DFT results

Task: estimate the r²SCAN result for PdCo<sub>3</sub>GeSi<sub>3</sub> in R3, rhombohedral.
Answer: electronic density of states near the Fermi level (within about 0.2 eV) 0.423 states/eV per atom

Q: What does r2SCAN+D3(BJ) give for ordered SrRu<sub>2</sub>SiAs<sub>0.5</sub>P<sub>0.5</sub> in Amm2, orthorhombic (-1% [010] uniaxial strain)?
A: The electronic density of states near the Fermi level (within about 0.2 eV) is 0.448 states/eV per atom, the energy relative to the unstrained structure is 1.442 meV/atom and the tension-positive uniaxial stress is -2.616 GPa.

Q: What does PBEsol give for Cu2CdGeTe4 in I-42m?
A: The wavenumber of the lowest-lying optical phonon at the Brillouin zone centre (negative if imaginary) is 41.38 cm-1, the lattice thermal conductivity (κ<sub>xx</sub> + κ<sub>yy</sub> + κ<sub>zz</sub>)/3 at 300 K is 5.695 W/(m K), the phonon thermal conductivity κ<sub>ph</sub> in the plane normal to c at 300 K is 6.042 W/(m K), the κ<sub>L</sub>,c(300 K) is 5.003 W/(m K) and the isotropic average of the lattice thermal conductivity tensor at 300 K in the absence of isotopic disorder is 5.798 W/(m K).

Task: estimate the PBEsol result for antimony(V) selenide (Sb<sub>2</sub>Se<sub>5</sub>) in Fdd2, orthorhombic.
Answer: cell volume per atom 38 Å³ per atom

Q: What does r²SCAN give for Mn<sub>2</sub>PdNiLa<sub>2</sub>Ge<sub>4</sub> in C222, orthorhombic?
A: The energy relative to the composition-weighted average of LaPdMnGe<sub>2</sub> and LaNiMnGe<sub>2</sub> in their I-4m2 forms is -2.212 meV/atom, the ν<sub>H</sub> is 0.275, the longitudinal acoustic velocity (polycrystalline average) is 4.801 km s⁻¹, the polycrystalline shear wave velocity is 2.673 km s⁻¹ and the elastic Debye temperature θ<sub>D</sub> is 332.3 K.

Task: estimate the rVV10 result for Pt<sub>2</sub>SnS<sub>4</sub>Se<sub>2</sub> in P3m1, trigonal (remark: without LO-TO splitting).
Answer: ω<sub>max</sub>(Γ) 312 cm-1

Q: What does PET-MAD-S 1.6 (machine-learned potential) give for GaAl<sub>6</sub>As<sub>5</sub>Bi<sub>2</sub> in R3m, rhombohedral?
A: The cell volume per atom is 25 Å³ per atom.

Task: estimate the EV93 result for YRbO2 in R-3m.
Answer: calculated lowest direct band-gap energy E<sub>dir</sub> 1.376 eV

Task: estimate the GFN1-xTB (tight binding) result for AlB<sub>4</sub>N<sub>5</sub> in I-4m2, tetragonal (-2.25% isotropic strain within the (001) plane).
Answer: cell volume per atom 7 Å³ per atom

Q: What does WC give for La<sub>2</sub>Ca<sub>3</sub> in R-3m, rhombohedral (at p = 8 GPa)?
A: The electronic density of states near the Fermi level (within about 0.2 eV) is 1.377 states/eV per atom.

Task: estimate the BEEF-vdW result for SnNi<sub>3</sub> in P6<sub>3</sub>/mmc, hexagonal.
Answer: cell volume per atom 13 Å³ per atom
In experiments on SnNi3 (P63/mmc), the volume is 12.89 Å³/atom (diffraction).

Q: What does r²SCAN give for yttrium orthoniobate (YNbO<sub>4</sub>) in P2<sub>1</sub>/c, monoclinic?
A: The D<sub>calc</sub> is 5.187 g/cm3, the mean nearest-neighbour (NN) spacing is 2.010 angstrom, the cell parameter a is 5.835 angstrom, the b is 4.971 angstrom, the length of lattice vector c is 5.787 angstrom and the cell angle beta (conventional cell) is 110.3 degrees.
As measured, YNbO4 (β-fergusonite, C2/c) has a density of 5.57 g/cm³ (calculated from cell).

Q: What does r2SCAN+rVV10 give for ReWTe<sub>4</sub> in R3m, rhombohedral?
A: The electronic density of states near the Fermi level (within about 0.2 eV) is 0.464 states/eV per atom.

Task: estimate the N12 result for Ge2Sn4Se5Te in P3m1 (-0.5% biaxial strain in the (11-20) plane).
Answer: cell volume per atom 26 Å³ per atom

Task: estimate the MACE-MPA-0 (machine-learned potential) result for Ag<sub>3</sub>ScY<sub>2</sub>O<sub>6</sub> in C2/m, monoclinic.
Answer: cell volume per atom 16 Å³ per atom

Q: What does PBEsol give for Sr2MgBi2 in Cmc21?
A: The polycrystalline shear wave velocity is 1.696 km s⁻¹ and the elastic Debye temperature θ<sub>D</sub> is 172.1 K.

Task: estimate the r²SCAN result for CsInBr2 in C2/c.
Answer: ΔE<sub>f</sub> -1.5 eV/atom

Q: What does HSE06 give for Mo<sub>5</sub>Nb in Cmmm, orthorhombic?
A: The calculated band gap E<sub>g</sub> is 0.0 eV.

Q: What does PBEsol give for stannite-type copper zinc tin sulfide (+3% [100] uniaxial strain)?
A: The wavenumber of the lowest-lying optical phonon at the Brillouin zone centre (negative if imaginary) is 70.76 cm-1, the lattice thermal conductivity (κ<sub>xx</sub> + κ<sub>yy</sub> + κ<sub>zz</sub>)/3 at 300 K is 12.47 W/(m K), the phonon thermal conductivity κ<sub>ph</sub> in the plane normal to c at 300 K is 13.24 W/(m K), the κ<sub>L</sub>,c(300 K) is 10.93 W/(m K) and the isotropic average of the lattice thermal conductivity tensor at 300 K in the absence of isotopic disorder is 12.71 W/(m K).
Measurements on unstrained Cu2ZnSnS4 (I-42m) find a thermal conductivity of 3 W/(m K) (300 K, measured total conductivity of a poor electrical conductor).

Q: What does HSE06 give for Ge2As2Te5 in P-3m1 (-1.5% uniaxial strain along [11-20])?
A: The calculated lowest direct band-gap energy E<sub>dir</sub> is 0.585 eV.

Q: What does TASK give for CSi<sub>4</sub> in R-3m, rhombohedral?
A: The electronic density of states near the Fermi level (within about 0.2 eV) is 0.091 states/eV per atom.

Q: What does PBEsol give for InNaS<sub>2</sub> in I-42d, tetragonal?
A: The directionally averaged hole effective mass (harmonic mean) is 0.637 mₑ, the G<sub>VRH</sub> is 8.82 GPa, the Young's modulus (Voigt–Reuss–Hill average) is 24.00 GPa, the elastic stiffness constant C<sub>11</sub> is 58.15 GPa and the elastic stiffness constant C<sub>12</sub> is 28.27 GPa.

Task: estimate the HSE06 result for LaSe2 in C2/m.
Answer: calculated lowest direct band-gap energy E<sub>dir</sub> 2.527 eV

Q: What does LDA give for PbSc<sub>2</sub> in P6<sub>3</sub>/mmc, hexagonal?
A: The ΔE<sub>f</sub> is -0.4 eV/atom.

Q: What does WC give for ZnInAsTe in R3m?
A: The calculated band gap E<sub>g</sub> is 0.2 eV.

Q: What does SOGGA give for MgCu<sub>5</sub> in R32, rhombohedral?
A: The electronic density of states near the Fermi level (within about 0.2 eV) is 0.300 states/eV per atom.

Q: What does BLYP give for GaHg<sub>2</sub>AgS<sub>4</sub> in I-42m, tetragonal (remark: without LO-TO splitting)?
A: The ω<sub>max</sub>(Γ) is 290 cm-1.

Task: estimate the PBEsol+SOC result for CuNiCo in I4mm, tetragonal.
Answer: calculated band gap E<sub>g</sub> 0.0 eV

Q: What does r²SCAN give for Re<sub>3</sub>FeTiSc in R3m, rhombohedral?
A: The ΔE<sub>f</sub> is -0.3 eV/atom.

Task: estimate the MS-B86bl result for InSbO3 in R3m (at 1.5 GPa).
Answer: cell volume per atom 16 Å³ per atom

Task: estimate the LDA result for In<sub>2</sub>Co<sub>3</sub>Ge<sub>2</sub> in Immm, orthorhombic.
Answer: electronic density of states near the Fermi level (within about 0.2 eV) 0.604 states/eV per atom

Task: estimate the mBEEF result for In<sub>6</sub>PSb<sub>5</sub> in Pmm2, orthorhombic (remark: doubtful: it includes the strain energy of another functional's geometry).
Answer: ΔE<sub>f</sub> -0.2 eV/atom